DFT results

Within r2SCAN-L, MnCo3 (space group P63/mmc) (+2% biaxial strain in the (0001) plane, other dimensions held) is found to have a magnetic moment per atom of 0.71 μ_B/atom. In the lab, unstrained Co0.75Mn0.25 (alloy, Fm-3m) shows a saturation moment per atom of 0.5 μB (magnetisation). Fe₆Ga₂N (space group P4/mmm) was studied in GGA-PBEsol, where its magnetic moment per atom equals 1.01 μ_B/atom. Within MS-B86bl, Pd₄Co₅Ni (space group P6̄m2) is found to have a magnetic moment per atom of 1.13 μ_B/atom. Within HSE, triuranium octoxide (space group P6̄2m) is found to have a magnetic moment per atom of 0.18 μ_B/atom.